ordered Ba0.5Ca0.5Pb2 (Pnma) by r²SCAN → a 9.520 angstrom, cell parameter along the b axis 7.253 angstrom, c-axis lattice parameter 11.80 angstrom, mass per unit volume 8.206 g/cm3, average nearest-neighbour interatomic distance 3.220 angstrom, shortest Ca–X distance (X in the first shell) 3.204 angstrom
Cu2Cs3Cl3IBr (I-4m2) by HSE → calculated VBM–CBM gap 2.28 eV
ordered Ga1.25Al0.75NAs (R3m) by SevenNet-0 (machine-learned potential) → bulk modulus B_0 77 GPa
Mn2NiZnC (P4/mmm), spins up-up-down by AM05 → largest local spin magnetic moment μ_spin 1.706 μB, energy relative to the ferromagnetically initialized state 23.40 meV per Mn atom
Nb-Ni-Pt-Al compound NbNi2Pt3Al2 (P3m1) by LDA (VWN) → electronic DOS in a window of about ±0.2 eV centered on the Fermi energy 0.532 states/eV per atom
Ga4CdSb4S (R3m), under uniaxial strain of +1.6% in the [11-20] direction by r²SCAN → average volume per atom 28.5 Å3/atom
ordered In0.75Ga0.25P (R-3m), 6 GPa by r²SCAN → average volume per atom 18.6 Å3/atom
Co-Ni-Ga compound Co4Ni3Ga (I4/mmm) by PBEsol+DMFT → largest persistent d-electron local moment in the paramagnet 0.882 μB, highest instantaneous on-site magnetic moment of the d electrons 1.614 μB, mass enhancement m*/m 2.321
silver gold tin antimonide Ag5Au2SnSb (Imm2) by GGA-PBEsol → mass per unit volume 11.30 g/cm3, average nearest-neighbour interatomic distance 2.818 angstrom, a 4.813 angstrom, cell parameter along the b axis 8.744 angstrom, c-axis lattice parameter 8.193 angstrom, mean first-shell distance at the Ag site 2.908 angstrom
W-Ir-Rh compound W4IrRh3 (Fmm2) by GGA-PBEsol → average volume per atom 14.5 Å3/atom
B4P3As (P3m1) by GFN1-xTB (tight binding) → speed of sound (shear waves, polycrystal) 6.170 km/s, elastic Debye temperature θ_D 877.0 K
Co-Ni-Cu compound CoNi2Cu2 (P-3m1) by AM05 → total magnetic moment per atom 0.52 Bohr magnetons per atom
Ca2MgAu2 (Immm) by GGA-PBEsol (remark: without LO-TO splitting) → top zone-centre optical mode 254 1/cm
ordered Ba0.5Sr0.5HgSb (P-3m1), 2 GPa by r²SCAN → a 5.143 angstrom, c-axis lattice parameter 7.995 angstrom, mass per unit volume 7.884 g/cm3, average nearest-neighbour interatomic distance 3.159 angstrom, shortest Hg–X distance (X in the first shell) 3.010 angstrom, largest Hg–ligand distance in the first coordination shell 3.414 angstrom
MgLi2GeS4 (I-42m), on the lattice of MgLi2SnS4 by r²SCAN-L → m_h* (harmonic average over directions) 1.745 m_0
Al5NPAs3 (R3m) by r²SCAN → m_h* (harmonic average over directions) 0.301 m_0
BaSn2 (P6/mmm) by r²SCAN → average volume per atom 36.1 Å3/atom [measured: BaSn2 (P-3m1): volume = 34.65 Å³/atom (293 K, diffraction)]
hafnium palladium nitride Hf2PdN (Cmcm), uniaxial strain ∥ [100]: +3%, transverse dimensions constant by GGA-PBEsol → electronic DOS in a window of about ±0.2 eV centered on the Fermi energy 0.638 states/eV per atom, energy relative to the unstrained structure 11.60 meV atom⁻¹, uniaxial stress (+ tensile, − compressive) 8.236 GPa
W8Re (I4/mmm) by PET-OMat-S (machine-learned potential) → formation energy per atom 0.02 eV/atom
ordered Hf0.25Zr0.75P (P3m1) by PET-OMat-S (machine-learned potential) → formation energy per atom -1.39 eV/atom
lead cadmium telluride Pb4CdTe5 (C2/m), 6 GPa by r²SCAN → calculated VBM–CBM gap 0.29 eV
Rh4NiPtZn6 (I4/mmm) by MACE-MPA-0 (machine-learned potential) → VRH shear modulus G 62.17 GPa, Hill-averaged Young's modulus 164.8 GPa, second-order elastic constant C11 266.6 GPa, second-order elastic constant C12 68.30 GPa, second-order elastic constant C13 132.1 GPa, second-order elastic constant C33 214.0 GPa
rubidium iridium oxide RbIr3O6 (C2/m) by PET-OMat-S (machine-learned potential) → bulk modulus B_0 55 GPa
Zr-Mo-Co-Cu compound Zr3MoCo2Cu2 (P4mm) by SevenNet-l3i5 (machine-learned potential) (remark: doubtful: it relaxed to a cell whose proportions differ from the given one's by over 8%) → second-order elastic constant C44 56.18 GPa, Poisson's ratio (Voigt–Reuss–Hill average) 0.380, polycrystalline P-wave velocity 4.665 km/s, speed of sound (shear waves, polycrystal) 2.055 km/s, elastic Debye temperature θ_D 274.4 K